Computed values

SnGe in P63mc by DFT-PBEsol → volume 29.1 Å^3/atom
cesium trifluorostannate in No. 221 by PET-OMat-S (machine-learned potential) → volume 22.2 Å^3/atom; vs lab value: CsSnF3 (P21/c): volume 22.72 Å³/atom (296 K, diffraction)
In2PAs in No. 5 by DFT-PBEsol (remark: doubtful: it includes the strain energy of another functional's geometry) → ΔE_f -0.19 eV per atom
CdZnTe2 in No. 156 by Stillinger-Weber (force field) → volume 31.0 Å^3/atom
GaI3O9 in No. 173, +1.2% biaxial strain in the (0001) plane by DFT-PBE (remark: doubtful) → hole conductivity effective mass (directional harmonic mean) 7.672 m₀
MnFePtNi in Pmmm, -3% uniaxial strain along [100] by DFT-PBE → a-axis lattice constant 3.549 Å, length of lattice vector b 3.843 Å, cell length c 3.840 Å, mass density 11.56 g/cc, average distance from each atom to its closest neighbor 2.614 Å, min. Fe–1NN distance 2.614 Å
WS2 in P63/mmc, +4.5% uniaxial strain along [1-100], other dimensions held by PBE+D3(BJ) → lowest zone-center optical phonon frequency (negative if imaginary) 25.93 cm-1
Na2CoSnO4 in No. 12, -2% biaxial strain in the (001) plane by DFT-r2SCAN → a-axis lattice constant 10.60 Å, length of lattice vector b 3.050 Å, cell length c 5.527 Å, mass density 5.423 g/cc, average distance from each atom to its closest neighbor 2.143 Å, min. Co–1NN distance 2.091 Å
Mo4S7Se in No. 6 by PET-MAD-S 1.6+D3(BJ) (machine-learned potential) → volume 18.2 Å^3/atom
TaNbN2 in No. 156, at 10 GPa by DFT-r2SCAN → volume 12.6 Å^3/atom
MnP-type PdSn, +1% biaxial strain in the (100) plane by DFT-PBEsol → calculated band gap 0.00 eV; vs lab value: unstrained PdSn (B31, Pnma): band gap 0 eV (a metal, no gap)
Ga2SeS in No. 187 by DFT (LDA) (remark: without LO-TO splitting) → highest phonon wavenumber at q = 0 (without LO–TO splitting) 356 cm-1; vs lab value: GaSe0.5S0.5 (alloy, layered hexagonal, P63/mmc): highest zone-centre phonon 340 cm⁻¹ (Raman spectroscopy)
hafnium dioxide in No. 12, -1.6% biaxial strain in the (100) plane by vdW-DF2 → E_strained − E_unstrained 6.188 meV per atom, average in-plane stress (tensile positive) -4.095 GPa
mercuric telluride in No. 154, +2.25% biaxial strain in the (0001) plane by DFT-HSE06 → calculated band gap 0.71 eV; vs lab value: unstrained HgTe (F-43m): band gap 0.0 eV (300 K)
Si3GePd2 in No. 22 by DFT-PBE → electronic density of states near the Fermi level (within about 0.2 eV) 0.405 states/eV per atom
CaHgC2O6 in R-3 by DFT-PBEsol → K_0 83 GPa
SrIn2Al2 in No. 44 by LAK → ΔE_f -0.25 eV per atom
CdCuZnTe3 in Imm2, +1% uniaxial strain along [010], other dimensions held by DFT-PBEsol → calculated band gap 0.00 eV
WPt3 in No. 139, -2.25% biaxial strain in the (001) plane, other dimensions held by PET-OMat-S (machine-learned potential) (remark: without LO-TO splitting) → highest phonon wavenumber at q = 0 (without LO–TO splitting) 194 cm-1
Ga4NPAs2 in Pmm2 by PBE+D3(BJ) → volume 19.8 Å^3/atom
HfTaV2Si4 in No. 47 by PW91 → calculated band gap 0.00 eV
cubic barium titanium oxide in No. 221, +0.8% biaxial strain in the (001) plane by DFT-PBE → E_strained − E_unstrained 1.297 meV per atom, average in-plane stress (tensile positive) 2.397 GPa
cubic aluminium phosphide by SevenNet-l3i5 (machine-learned potential) → Vickers hardness (empirical model) 6.271 GPa, longitudinal sound speed in the polycrystalline material 7.819 km s⁻¹, polycrystalline shear wave velocity 4.237 km s⁻¹, Debye temperature (elastic) 511.8 K; vs lab value: Vickers hardness 9.4 GPa (zincblende), Debye temperature 687 K (300 K)
rock salt sodium fluoride by r²SCAN+D3(BJ)-ATM → volume 11.9 Å^3/atom; vs lab value: volume 12.49 Å³/atom (341 K, diffraction)
BaPbTi2O6 in No. 225 by HSE03 → calculated E_g (direct) 3.020 eV
Hf2SnO6 in No. 164 by DFT-PBE → average electron effective mass 0.63 m₀
ScSbSeTe2 in No. 160 by DFT (LDA) → polycrystalline shear modulus in the Voigt-Reuss-Hill approximation 29.19 GPa, Young's modulus E in the Hill approximation 72.29 GPa, elastic stiffness c11 90.51 GPa, elastic stiffness c12 25.24 GPa, elastic stiffness c13 28.38 GPa, elastic stiffness c33 71.22 GPa
rhombohedral Bi in R-3m, +4.5% shear strain between [0001] and [11-20] by PET-OMat-S (machine-learned potential) → E_strained − E_unstrained 1.746 meV per atom, σ_shear 0.275 GPa
HfCoVSi2 in No. 119 by DFT-PBEsol → mass density 8.096 g/cc, average distance from each atom to its closest neighbor 2.425 Å, a-axis lattice constant 3.706 Å, cell length c 10.29 Å, average of the 4 shortest interatomic distances from the V site 2.338 Å
CrNbN2 in No. 166 by DFT-r2SCAN → electronic density of states near the Fermi level (within about 0.2 eV) 0.451 states/eV per atom, Fermi-surface average of v_F 4.755 10⁵ m/s, DOS spin polarization near E_F 25.63 %, largest atomic spin magnetic moment 2.423 μ_B
carborundum in No. 187, +3.6% biaxial strain in the (0001) plane, other dimensions held by DFT (LDA) (remark: without LO-TO splitting) → highest phonon wavenumber at q = 0 (without LO–TO splitting) 899 cm-1; vs lab value: unstrained SiC (3-layer polytype, F-43m): highest zone-centre phonon 795 cm⁻¹ (Raman)
TiCrB in No. 189, on the lattice of TiCrP by DFT-PBE → electronic density of states near the Fermi level (within about 0.2 eV) 0.794 states/eV per atom, DOS spin polarization near E_F 16.35 %, largest atomic spin magnetic moment 1.363 μ_B